Calculations on Ag₂InGaSeTe₃ in No. 1 (under 4 GPa pressure) with HISS+SOC yield a calculated band gap of 1.51 eV.
Calculations on BaIn2Ga2 in I4/mmm (at 4 GPa) with DFT-LDA yield a calculated band gap of 0.00 eV.
Calculations on Ba₂ZrPbO₆ in No. 225 (uniaxial strain ∥ [111]: -0.5%) with r2SCAN meta-GGA yield a calculated band gap of 2.81 eV.
Calculations on Ti3MoGe2 in P4/mmm with HSE06 hybrid DFT yield a calculated band gap of 0.00 eV.
Calculations on HfTiW₄ in No. 216 with vdW-DF2 yield a calculated band gap of 0.00 eV.
Calculations on MgTe in No. 216 (uniaxial strain ∥ [001]: -1.2%) with HSE06 hybrid DFT yield a calculated band gap of 3.23 eV. Experimentally, unstrained MgTe (F-43m) has a band gap of 3.6 eV.
With HSE06 hybrid DFT, we obtain for LaTiNi2 in Amm2 a calculated band gap of 0.00 eV.
Calculations on TaWGeSi3 in P4mm (-0.8% biaxial strain in the (100) plane) with r2SCAN+SOC yield a calculated band gap of 0.00 eV.
Calculations on Cd₂SnSiAs₄ in No. 82 with HSE06 hybrid DFT yield a calculated band gap of 0.88 eV.
Calculations on Cs2Li3I5 in C2/m with N12-SX yield a calculated band gap of 4.96 eV.
Calculations on Sn3Ge2C in I-4m2 (-2% uniaxial strain along [001]) with HSE12s yield a calculated band gap of 0.00 eV.
With r2SCAN+SOC, we obtain for GdSeF in P4/nmm a calculated band gap of 0.89 eV.
With MS1, we obtain for NaLi₂BrI₂ in No. 139 (under 1 GPa pressure) a calculated band gap of 5.10 eV.
With HSE06 hybrid DFT, we obtain for Nb₂Pt₃ in No. 139 (lattice fixed to that of Hf₂Pt₃) a calculated band gap of 0.00 eV.
With r2SCAN+D3(BJ), we obtain for In₄P₃As in No. 156 (uniaxial strain ∥ [0001]: +0.8%) a calculated band gap of 0.67 eV.
Calculations on TiZrS3Se in Pm with optPBE-vdW yield a calculated band gap of 0.25 eV.